CaWO4 (space group P21/c)
functional: r²SCAN + spin-orbit coupling
spin-splitting energy ΔE (VB): 0.00 meV
linear-in-k valence-band spin-splitting parameter: 0.00 eV Å
spin splitting ΔCB: 0.00 meV
conduction-band spin-splitting constant α: 0.00 eV Å

rhombohedral TiTa(PO4)3 (space group R3c, No. 161)
functional: r²SCAN
bulk modulus: 101 GPa

tetragonal Y2Ni4AgGe3 (space group P-4m2, No. 115)
functional: r²SCAN
per-atom electron population of the occupied Y(4d) states: 2.1
centre of gravity of the occupied Y 4d states with respect to the Fermi energy: -2.67 eV
per-atom electron population of the occupied Ni(3d) states: 8.9
centre of gravity of the occupied Ni 3d states with respect to the Fermi energy: -1.93 eV
per-atom electron population of the occupied Ag(4d) states: 9.7
centre of gravity of the occupied Ag 4d states with respect to the Fermi energy: -5.52 eV

cubic VCrRuGe (space group F-43m, No. 216)
functional: r²SCAN
mean combined spin moment of each V atom and the polarization it induces: 0.72 μB
mean combined spin moment of each Cr atom and the polarization it induces: 1.71 μB

triclinic Gd5As2O10F (space group P1, No. 1)
functional: r²SCAN
maximum integrated spin magnetization within an atomic sphere: 6.87 μB

tetragonal Pd4CuAu3 (space group I4/mmm, No. 139)
functional: r²SCAN
magnitude of e²qQ/h at the Cu site: 2.05 MHz
highest zero-field quadrupole resonance frequency of the Cu nuclei: 1.03 MHz

cubic La12Co6Bi (space group Im-3, No. 204)
functional: r²SCAN
formation energy from the elements: -0.1 eV atom⁻¹

monoclinic Cs4SnSiSe6 (space group Cm, No. 8)
functional: r²SCAN+rVV10
electron effective mass for density of states calculations: 1.6 m_0
effective density of states at the conduction band edge at room temperature: 5e+19 per cm³
CB1–CB2 separation: 0.70 eV
hole effective mass: 4.6 m_0
valence-band density-of-states effective mass: 4.1 m_0
valence-band effective DOS at room temperature: 2.1e+20 per cm³

triclinic RbScHBP2O9 (space group P-1, No. 2)
functional: r²SCAN
energy separation between the two highest valence bands: 0.05 eV

Rb2CdPH (space group P21/m)
functional: r²SCAN+rVV10
mean Bader atomic volume of rubidium: 30.6 Å^3
mean Bader atomic volume of cadmium: 25.4 Å^3
mean Bader atomic volume of phosphorus: 41.0 Å^3
mean Bader atomic volume of hydrogen: 15.2 Å^3

C14H4N2O8Pb2 (space group C2/c)
functional: r²SCAN+rVV10
bulk modulus: 25 GPa

tetragonal Fr3Cd2Cl7 (space group I4/mmm, No. 139)
functional: r²SCAN+rVV10
theoretical bandgap: 3.1 eV

tetragonal AgIn5Te8 (space group P-42m, No. 111)
functional: HSE
theoretical direct band gap: 1.10 eV
theoretical energy gap including spin-orbit interaction: 0.87 eV
theoretical minimum direct band gap with spin-orbit coupling: 0.87 eV
experiment: band gap = 1.11 eV (optical); AgIn5Te8 (alloy, I-42m): band gap = 0.99 eV (UV-vis absorption)

cubic TiWCo4 (space group F-43m, No. 216)
functional: r²SCAN
modulus of elasticity in shear: 97.9 GPa
Young's modulus E: 256 GPa
Poisson ratio (ν): 0.31
ρ_calc: 10.5 g/cc
inverse volume compressibility: 224 GPa
universal anisotropy index (5G_V/GR + KV/KR − 6): 0.71

Rb3HoTm2O6 (space group C2/m)
functional: r²SCAN
hole effective mass along [100]: 1.7 m_0
effective hole mass parallel to b: 1.8 m_0
effective hole mass along the ab-plane normal: 3.4 m_0

hexagonal LaRh2Ir3 (space group P6/mmm, No. 191)
functional: r²SCAN
formation energy from the elements: -0.4 eV atom⁻¹